Zr2Nb2MoC5 in R-3m by MACE-MPA-0 (machine-learned potential) => volume per atom 12 Å^3/atom
InP in P63mc, at 10 GPa by PBE => volume per atom 23 Å^3/atom; vs experiment: InP (F-43m) at ambient pressure: volume = 25.41 Å³/atom (diffraction)
monoclinic CuCo₂AlO₄ in C2/m by MACE-MPA-0 (machine-learned potential) (remark: doubtful: it relaxed to a cell whose proportions differ from the given one's by over 8%) => volume per atom 12 Å^3/atom
orthorhombic perovskite BaTiO₃, (001)-plane biaxial strain: +1.2% by MACE-MPA-0 (machine-learned potential) => volume per atom 14 Å^3/atom; vs experiment: unstrained BaTiO3 (Amm2): volume = 12.87 Å³/atom (diffraction)
monoclinic SiGe in Cm by PBEsol => volume per atom 21 Å^3/atom
Li5MoNAs2 in P4/mmm by MACE-MPA-0 (machine-learned potential) => volume per atom 14 Å^3/atom
cubic PbH₂ in Fm3̄m by PET-OMAD-S (machine-learned potential) => volume per atom 14 Å^3/atom
monoclinic CoNiGeSi in P2₁/m, uniaxial [001] strain of +0.75% by PBE => volume per atom 13 Å^3/atom
Ga2CS in P3m1, +3.6% biaxial strain in the (10-10) plane by PET-MAD-S 1.6 (machine-learned potential) => volume per atom 17 Å^3/atom
hexagonal Mn₆GaBi in P6̄m2, uniaxial [0001] strain of +0.8% by PET-OMat-S (machine-learned potential) => volume per atom 14 Å^3/atom
trigonal WMoN₂ in P3m1, (0001)-plane biaxial strain: +1.5% by LDA => volume per atom 10 Å^3/atom
Pt2NiCuAl5 in P3m1, at 1.5 GPa by RPBE => volume per atom 17 Å^3/atom